formula  symmetry  method  remark  result  observed
RaCd₂Sb₂  P3̄m1, No. 164  DFT (PBEsol)  -  C33 66.29 GPa; C44 7.00 GPa; ν (Hill average) 0.344; aggregate compressional wave velocity V_P 2.902 km s⁻¹; speed of sound (shear waves, polycrystal) 1.416 km s⁻¹; elastic-constant Debye temperature T_D 148.1 K  -
TaV₂Ga  P4/mmm, No. 123  hybrid DFT (HSE06)  -  C33 303.7 GPa; C44 81.08 GPa; ν (Hill average) 0.313  -
Zr₆FeAs₂  P6̄2m, No. 189  DFT (r2SCAN)  -  C33 187.4 GPa; C44 80.54 GPa; ν (Hill average) 0.282; aggregate compressional wave velocity V_P 5.520 km s⁻¹; speed of sound (shear waves, polycrystal) 3.040 km s⁻¹; elastic-constant Debye temperature T_D 375.7 K  -
vanadium digermanide  P6₂22, No. 180  DFT (r2SCAN)  -  C33 369.4 GPa; C44 111.6 GPa; ν (Hill average) 0.192; aggregate compressional wave velocity V_P 6.307 km s⁻¹; speed of sound (shear waves, polycrystal) 3.893 km s⁻¹; elastic-constant Debye temperature T_D 525.3 K  -
EuHg₃  P6₃/mmc, No. 194  DFT (PBEsol)  not the ground state  C33 88.62 GPa; C44 16.35 GPa; largest single-site spin moment (m_max) 6.826 μ_B; ν (Hill average) 0.386; aggregate compressional wave velocity V_P 2.300 km s⁻¹; speed of sound (shear waves, polycrystal) 0.992 km s⁻¹  -
ScZn₂Ga  P4/mmm, No. 123  hybrid DFT (HSE06)  -  C33 125.2 GPa; C44 63.98 GPa; ν (Hill average) 0.255  -
Fr4TlBr5  I4  DFT (PBEsol)  -  C33 25.86 GPa; C44 2.51 GPa; ν (Hill average) 0.314; aggregate compressional wave velocity V_P 1.897 km s⁻¹; speed of sound (shear waves, polycrystal) 0.987 km s⁻¹; elastic-constant Debye temperature T_D 91.45 K  -
YLuO3  R-3  DFT (PBEsol)  -  C33 190.9 GPa; C44 69.70 GPa; ν (Hill average) 0.307; aggregate compressional wave velocity V_P 5.718 km s⁻¹; speed of sound (shear waves, polycrystal) 3.017 km s⁻¹; elastic-constant Debye temperature T_D 418.2 K  -
Y2ZrRh3  P-3m1  DFT (PBEsol)  -  C33 171.7 GPa; C44 32.78 GPa; ν (Hill average) 0.382; aggregate compressional wave velocity V_P 4.587 km s⁻¹; speed of sound (shear waves, polycrystal) 2.006 km s⁻¹; elastic-constant Debye temperature T_D 254.3 K  -
Ta₂CoAl₃  P6₃/mmc, No. 194  DFT (PBEsol)  -  C33 337.3 GPa; C44 126.0 GPa; ν (Hill average) 0.233; aggregate compressional wave velocity V_P 5.958 km s⁻¹; speed of sound (shear waves, polycrystal) 3.516 km s⁻¹; elastic-constant Debye temperature T_D 477.1 K  -
FrK2Au3Bi2  R-3m  DFT (r2SCAN)  -  C33 33.52 GPa; C44 14.54 GPa; ν (Hill average) 0.283; aggregate compressional wave velocity V_P 2.010 km s⁻¹; speed of sound (shear waves, polycrystal) 1.106 km s⁻¹; elastic-constant Debye temperature T_D 113.5 K  -
Zr₅AgSn₃  P6₃/mcm, No. 193  hybrid DFT (HSE06)  -  C33 220.8 GPa; C44 49.89 GPa; ν (Hill average) 0.279  -
CaPt₃PdB  P6/mmm, No. 191  HISS  -  C33 287.2 GPa; C44 44.96 GPa; ν (Hill average) 0.327  -
CaInGe  P6₃/mmc, No. 194  DFT (PBEsol)  -  C33 49.96 GPa; C44 36.27 GPa; ν (Hill average) 0.261  -
Ga₁₃C₂  R3̄m, No. 166  DFT (PBEsol)  -  C33 135.2 GPa; C44 29.94 GPa; ν (Hill average) 0.312; aggregate compressional wave velocity V_P 4.639 km s⁻¹; speed of sound (shear waves, polycrystal) 2.426 km s⁻¹; elastic-constant Debye temperature T_D 301.1 K  -
BeAg₂SnSe₄  I4̄2m, No. 121  DFT (PBEsol)  -  C33 87.16 GPa; C44 24.00 GPa; ν (Hill average) 0.360; aggregate compressional wave velocity V_P 3.815 km s⁻¹; speed of sound (shear waves, polycrystal) 1.782 km s⁻¹; elastic-constant Debye temperature T_D 207.6 K  -
Ti₄Rh₅Al  P4/mmm, No. 123  DFT (PBEsol)  -  C33 283.3 GPa; C44 67.96 GPa; ν (Hill average) 0.353; aggregate compressional wave velocity V_P 5.934 km s⁻¹; speed of sound (shear waves, polycrystal) 2.832 km s⁻¹; elastic-constant Debye temperature T_D 391.7 K  -
ScPd₂Sn  P6₃/mmc, No. 194  DFT (PBEsol)  -  C33 191.3 GPa; C44 29.53 GPa; ν (Hill average) 0.352; aggregate compressional wave velocity V_P 4.728 km s⁻¹; speed of sound (shear waves, polycrystal) 2.261 km s⁻¹; elastic-constant Debye temperature T_D 288.0 K  ScPd2Sn (cubic L21 Heusler, Fm-3m): Debye temperature = 277 K (ceramic, calorimetric, relaxation calorimetry)
Ti₃AuAl₂  P4/mmm, No. 123  DFT (PBEsol)  -  C33 187.5 GPa; C44 112.2 GPa; ν (Hill average) 0.289; aggregate compressional wave velocity V_P 5.632 km s⁻¹; speed of sound (shear waves, polycrystal) 3.065 km s⁻¹; elastic-constant Debye temperature T_D 404.9 K  -
Ga13N2  R-3m  DFT (PBEsol)  -  C33 145.1 GPa; C44 25.84 GPa; maximum phonon frequency at Γ (simulation cell) 548.6 cm^-1; ν (Hill average) 0.309; aggregate compressional wave velocity V_P 4.569 km s⁻¹; speed of sound (shear waves, polycrystal) 2.404 km s⁻¹  -
SnPtS₂Te₂  P3m1, No. 156  rVV10  doubtful: it relaxed to a cell whose proportions differ from the given one's by over 8%  C33 39.31 GPa; C44 10.93 GPa; ν (Hill average) 0.362  -
Hf₂Au₂In  P4₂/mnm, No. 136  DFT (PBEsol)  -  C33 242.1 GPa; C44 73.95 GPa; ν (Hill average) 0.311; aggregate compressional wave velocity V_P 3.977 km s⁻¹; speed of sound (shear waves, polycrystal) 2.081 km s⁻¹; elastic-constant Debye temperature T_D 257.5 K  -
La₃RhNi₂Sn₃  P6̄2m, No. 189  DFT (PBEsol)  -  C33 157.6 GPa; C44 57.66 GPa; ν (Hill average) 0.292; aggregate compressional wave velocity V_P 4.327 km s⁻¹; speed of sound (shear waves, polycrystal) 2.346 km s⁻¹; elastic-constant Debye temperature T_D 279.3 K  -
BaMgAu  P4/nmm, No. 129  DFT (PBEsol)  -  C33 21.26 GPa; C44 14.14 GPa; ν (Hill average) 0.319; aggregate compressional wave velocity V_P 2.393 km s⁻¹; speed of sound (shear waves, polycrystal) 1.235 km s⁻¹; elastic-constant Debye temperature T_D 134.3 K  -